DFT results

formula & space group & system & experiment & method & remark & result \\
\hline
Cu3Au-type La$_{3}$In & - & +1% equibiaxial strain in (110) & unstrained La3In (Pm-3m): volume = 32.88 Å³/atom (diffraction) & DFT (PBE) & - & mean atomic volume 33.1 Å3/atom \\
Pt8Ge3Si & Pmm2 & - & - & DFT (r2SCAN) & - & mean atomic volume 15.6 Å3/atom \\
ordered Ta$_{2.5}$Nb$_{2.5}$Ge$_{3}$ & Cm & +3.6% shear, axes [010] and [100] & - & PET-OMat-S (machine-learned potential) & - & strain-induced change in total energy 8.803 meV per atom; shear stress 4.599 GPa \\
Pb$_{3}$HfTi$_{2}$O$_{9}$ & Pmm2 & - & - & MACE-MPA-0 (machine-learned potential) & - & G$_{Hill}$ 21.33 GPa; E$_{Hill}$ 58.09 GPa \\
Co$_{4}$GeTi & P-6m2 & - & - & MACE-MPA-0 (machine-learned potential) & - & stiffness matrix element C44 22.44 GPa \\
B2 IrAl & Pm-3m & - & - & DFT (r2SCAN) & doubtful & D(E) averaged from about 0.2 eV below to about 0.2 eV above E$_{F}$ 0.226 states/eV per atom \\
RbNa$_{5}$S$_{6}$ & Amm2 & -1.5% equibiaxial strain in (010) & - & DFT-LDA & - & reciprocal of the direction-averaged inverse hole effective mass 1.348 mₑ; strain-induced change in total energy 2.072 meV per atom; ⟨σ$_{∥}$⟩ (tension positive) -0.833 GPa \\
MnRu$_{3}$ & Cmmm & at the lattice parameters of MnFe$_{3}$ & - & DFT (PBE) & - & net magnetic moment μ 0.38 μ_B/atom \\
ordered Sc$_{0.25}$In$_{0.75}$N & P-43m & - & - & DFT (PBEsol) & doubtful & static dielectric constant κ 12.8 \\
LiInO$_{2}$ (lithium indate) & Cmmm & - & - & DFT (PBE) & - & volumetric mass density 4.653 g/cm3; average nearest-neighbor distance ⟨d$_{NN}$⟩ 2.010 Å; unit-cell edge length a 7.705 Å; length of lattice vector b 8.287 Å; unit cell dimension c 3.438 Å; avg. NN distance at the In site (4 neighbors) 2.096 Å \\
B$_{6}$N$_{5}$As & Cm & - & - & hybrid DFT (HSE06) & - & theoretical min. direct gap 2.173 eV \\
trigonal Te & P3221 & - & bulk modulus = 19 GPa & PBE+D3 & - & K$_{0}$ 33 GPa \\
CSi$_{9}$ & I-4 & - & - & DFT (PBE) & - & reciprocal of the direction-averaged inverse hole effective mass 0.329 mₑ; G$_{Hill}$ 73.45 GPa; E$_{Hill}$ 178.2 GPa; stiffness matrix element C11 187.1 GPa; stiffness matrix element C12 54.05 GPa \\
NaAg$_{2}$Br$_{2}$I & P3m1 & - & - & DFT (PBEsol) & - & mean atomic volume 25.5 Å3/atom \\
2H-WSe2 & P63/mmc & +4.5% biaxial strain in the (0001) plane & - & PBE+D3(BJ) & - & strain-induced change in total energy 52.86 meV per atom; ⟨σ$_{∥}$⟩ (tension positive) 8.893 GPa \\
SrMgMnF6 & P-31c & - & - & PBE+U & - & max. atomic spin moment m$_{s}$ 4.670 μ_B \\
ordered Sn$_{2}$Ge$_{0.5}$Si$_{0.5}$O$_{4}$ & P3m1 & - & - & HSE06@PBE & - & theoretical energy gap 2.14 eV \\
SnSe$_{2}$ (tin(IV) selenide) & - & two-dimensional structure, under an in-plane biaxial strain of +3% & - & hybrid DFT (HSE06) & - & theoretical energy gap 1.58 eV \\
In$_{2}$Ga$_{3}$AlP$_{6}$ & P3m1 & - & - & DFT (PBEsol) & - & reciprocal of the direction-averaged inverse hole effective mass 0.230 mₑ; G$_{Hill}$ 42.75 GPa; E$_{Hill}$ 108.3 GPa; stiffness matrix element C11 140.2 GPa; stiffness matrix element C12 48.00 GPa \\
BaCaCr2O6 & P4/mmm & -3% biaxial strain in the (001) plane & - & MACE-MPA-0 (machine-learned potential) & not the ground state & mean atomic volume 11.7 Å3/atom \\
YSc$_{2}$AlN$_{4}$ & Cmme & - & - & LAK & doubtful: it includes the strain energy of another functional's geometry & relative energy vs. I4/mmm ordering 35.88 meV per atom \\
AlAs (aluminium arsenide) & - & - & band gap = 2.16 eV (approximate) & GW (G₀W₀@PBE) & - & theoretical energy gap 2.02 eV \\
Zn$_{3}$Ge$_{3}$As$_{4}$F$_{4}$ & Imm2 & at the lattice parameters of Zn$_{3}$Ge$_{3}$P$_{4}$F$_{4}$ & - & DFT (PBE) & - & theoretical energy gap 0.00 eV \\
Cu$_{2}$CN$_{2}$ & I4/mmm & -1.5% equibiaxial strain in (100) & - & GW (G₀W₀@PBE) & - & theoretical min. direct gap 1.962 eV \\
ordered Cd$_{0.2}$Zn$_{0.8}$O & I-4m2 & - & - & SevenNet-0 (machine-learned potential) & - & stiffness matrix element C44 48.05 GPa; isotropic Poisson ratio (VRH) 0.384; longitudinal sound speed in the polycrystalline material 5.355 km/s; polycrystalline transverse sound velocity 2.324 km/s; θ$_{D}$ from the mean sound velocity 330.4 K \\
CoSe2 & Pa-3 & on the lattice of CoTe2 & - & DFT-LDA & - & net magnetic moment μ 0.31 μ_B/atom \\
MgZn3O4 & P3m1 & - & Mg0.25Zn0.75O (alloy, wurtzite, P63mc): band gap = 3.8 eV (film, 300 K, optical absorption) & HSE06@PBE & - & theoretical min. direct gap 2.980 eV \\
SrCaPb2S6 & I-42m & - & - & DFT (PBEsol) & - & mean atomic volume 26.7 Å3/atom \\
ordered Zn$_{0.5}$Hg$_{0.5}$S & P3m1 & - & - & DFT (PBE) & - & min. optical phonon freq. at Γ (imag. as negative) 38.55 cm⁻¹ \\
willemite-II Si3N4 & I-43d & +0.75% uniaxial strain along [111] & unstrained Si3N4 (amorphous): density = 3.1 g/cm³ (298 K) & DFT (PBEsol) & - & unit-cell edge length a 6.467 Å; volumetric mass density 3.446 g/cm3; average nearest-neighbor distance ⟨d$_{NN}$⟩ 1.748 Å; minimum first-shell distance around N 1.747 Å; maximum first-shell N–neighbour separation r$_{max}$ 1.753 Å; mean transverse strain ε$_{trans}$ -0.132 % \\
BaCuF$_{2}$Cl$_{2}$ & R-3m & - & - & DFT (PBEsol) & - & net magnetic moment μ 0.17 μ_B/atom \\
Mg$_{3}$FeSi$_{2}$O$_{8}$ & Pmc2$_{1}$ & uniaxial [010] strain of +2.25% & - & DFT (r2SCAN) & - & unit-cell edge length a 5.990 Å; length of lattice vector b 4.856 Å; unit cell dimension c 10.16 Å; volumetric mass density 3.516 g/cm3; average nearest-neighbor distance ⟨d$_{NN}$⟩ 1.759 Å; minimum first-shell distance around Mg 2.052 Å \\